Simulation summary

r2SCAN+rVV10 gives YScC (C2/m) a μ<sub>0M</sub> of 0.056 T and a Fermi-level spin polarization of -8 %.

r2SCAN+U gives Na<sub>2</sub>BaFeV<sub>2</sub>O<sub>8</sub> (C2/m) a μ<sub>0M</sub> of 0.24 T.

r2SCAN gives Mn<sub>11</sub>Pd<sub>21</sub> (P4/mmm) a μ<sub>0M</sub> of 0.52 T and a Fermi-level spin polarization of -16 %.

r2SCAN+rVV10 predicts that EuAuSb (P6<sub>3</sub>/mmc) has a μ<sub>0M</sub> of 1.04 T and a Fermi-level spin polarization of 82 %. Experimentally, EuAuSb (P63/mmc) has a saturation moment per atom of 2.273 μB (single crystal, in a saturating field, in the basal plane, Isothermal magnetization at 2 K).

r2SCAN+rVV10 gives CuMnIn2Se4 (I-42m) a μ<sub>0M</sub> of 0.25 T and a Fermi-level spin polarization of -53 %.

r2SCAN predicts that V<sub>2</sub>Mn<sub>3</sub>Al (P4/mmm) has a μ<sub>0M</sub> of 0.61 T and a Fermi-level spin polarization of 29 %.

r2SCAN predicts that MoCrPt<sub>6</sub> (P4/mmm) has a μ<sub>0M</sub> of 0.45 T and a Fermi-level spin polarization of 49 %.

r2SCAN+U predicts that La<sub>2</sub>MnFeO<sub>6</sub> (P-1) has a μ<sub>0M</sub> of 0.68 T.

r2SCAN+U gives AgCu<sub>3</sub>Co<sub>4</sub>O<sub>12</sub> (Im-3) a μ<sub>0M</sub> of 0.13 T and a Fermi-level spin polarization of -96 %.

r2SCAN predicts that Mg<sub>2</sub>Co<sub>5</sub>NiB<sub>2</sub> (P4/mbm) has a μ<sub>0M</sub> of 0.45 T and a Fermi-level spin polarization of -45 %.

r2SCAN predicts that TiV<sub>14</sub>Cr (Cmmm) has a μ<sub>0M</sub> of 0.13 T and a Fermi-level spin polarization of -5 %.

r2SCAN predicts that VNi<sub>6</sub>Pt<sub>5</sub> (Immm) has a μ<sub>0M</sub> of 0.27 T and a Fermi-level spin polarization of -53 %.